DFT results

According to PET-OMat-S (machine-learned potential), AsGaInSb (space group R3m, rhombohedral) has a formation energy from the elements of -0.12 eV/atom.
At the r²SCAN level, a Sb-for-As substitution (site 1 of 2) in Al5As2P3 (space group R3m, rhombohedral) (1 in 6) shows an a-axis lattice constant of 3.950 Å, a lattice constant c of 48.38 Å, a ⟨dNN⟩ (dopant site, 4-fold coordination) of 2.588 Å and an atomic volume change ΔΩ/Ω0 of 1.796 %.
At the HSE06@PBE level, InGaSSe (space group P63mc) shows a theoretical Eg^dir of 1.286 eV.
According to PET-OMat-S (machine-learned potential), a (11-20)-oriented surface of LiNbO3-type O3TiZn (10.3 Å film) has a surface energy per unit area of 1.00 J/m².
According to GGA-PBE, a (101)-oriented surface of LaMn2Si2 (space group I4/mmm, tetragonal) (3.8 Å film) has an average nearest-neighbor distance of 2.497 Å, a z_max − z_min of the slab's atomic positions of 2.796 Å and a shortest interatomic distance of 2.347 Å.
According to rSCAN, a (110)-oriented surface of zinc-blende CSn (8.9 Å film, hydrogen-capped) has a conduction band minimum below the vacuum level of 2.63 eV.
At the rev-vdW-DF2 level, a two-dimensional crystal of CGe (space group P6_3/mmc, hexagonal) (1 layer) shows a cleavage energy Ecl of 0.30 J/m².
According to GGA-PBEsol, HfO4Ti (space group P2_1, monoclinic) has a theoretical Eg^dir of 2.572 eV.
According to GGA-PBEsol, a (001)-oriented surface of GeSi3Ti2 (space group P2/c, monoclinic) (4.3 Å film) has a workfunction of 4.03 eV.
At the GGA-PBE level, Al2InSb3 (space group P3m1, trigonal) shows a theoretical widest DOS gap near the Fermi level EF of 0.440 eV and a theoretical energy separation between the highest filled and lowest empty states of 0.440 eV.
At the HSE06@PBE level, Cd2SSe (space group P3m1, trigonal) shows a theoretical widest DOS gap near the Fermi level EF of 1.532 eV and a theoretical energy separation between the highest filled and lowest empty states of 1.532 eV.
At the HSE level, AgAu2F8Na (space group I422, tetragonal) shows a theoretical electronic band gap of 2.85 eV.
At the BLYP level, a Si-for-N substitution in Br2H8N4Zn (space group C2/m, monoclinic) (1 in 8) shows a cell spin magnetic moment of 1 μ_B and a largest on-site spin moment of 0.211 μ_B.
According to HSEsol, Cd2HgSeTe2 (space group P3m1, trigonal) has a theoretical electronic band gap of 0.58 eV.
At the MS2 level, the (010) surface of Pb2Si (space group Imm2) (20.8 Å film) (remark: doubtful: the cells may differ in a second way, such as a distortion that only some of them made, so their differences needn't come from the stated change) shows a density of electronic states g(E) within roughly 0.2 eV on either side of the Fermi level of 0.304 states/eV per atom.
At the GGA-PBEsol level, Na4O6SnTi (space group C2, monoclinic) shows a max. Γ phonon freq. (computed cell) of 603.0 cm^-1 and an E_mix (ref. Na2TiO3 and Na2SnO3, both C2/c) of 23.36 meV/atom.
According to GGA-PBEsol, BaHfO6SrZr (space group P4/nmm, tetragonal) has an atomic volume of 14.2 Å³ per atom.
At the GGA-PBE level, a neutral C-site vacancy in CHfNTi (space group R3m, rhombohedral) (64-atom cell, from the pure elements) (remark: doubtful) shows a formation energy E_f of 1.58 eV.
At the HSE level, a N-for-O substitution in Ba2O6TiZr (space group Fm-3m, cubic) (16.7% N) shows a theoretical widest DOS gap near the Fermi level EF of 1.499 eV, a theoretical energy separation between the highest filled and lowest empty states of 0.000 eV, a cell spin magnetic moment of 1 μ_B and a largest on-site spin moment of 0.711 μ_B. Experimentally, undoped Ba2O6TiZr (alloy, Pm-3m) has a band gap of 3.3 eV (diffuse reflectance).
At the GGA-PBE level, a Hf-for-La substitution in CsCl-type HgLa (space group Pm-3m, cubic) (1 in 16) (remark: doubtful) shows a density of electronic states g(E) within roughly 0.4 eV on either side of the Fermi level of 1.147 states/eV per atom.
According to GGA-PBEsol, the (010) surface of MgZn3O4 (space group Cm) (4.9 Å film) has a surface energy per unit area of 1.18 J/m².
According to GGA-PBEsol, a neutral C antisite on the N site in CN2Zr3 (space group P-3m1, trigonal) (24-atom cell, from the pure elements) has a formation energy E_f of 1.88 eV.
According to r²SCAN, a (11-20)-oriented surface of GaO3Sc (space group R3c, rhombohedral) (7.7 Å film) (remark: doubtful: it includes the strain energy of another functional's geometry) has a surface energy per unit area of 1.49 J/m².
At the GGA-PBEsol level, a (001)-oriented surface of FeS4Ti2 (space group C2/m, monoclinic) (10.1 Å film) shows a surface energy per unit area of 1.71 J/m².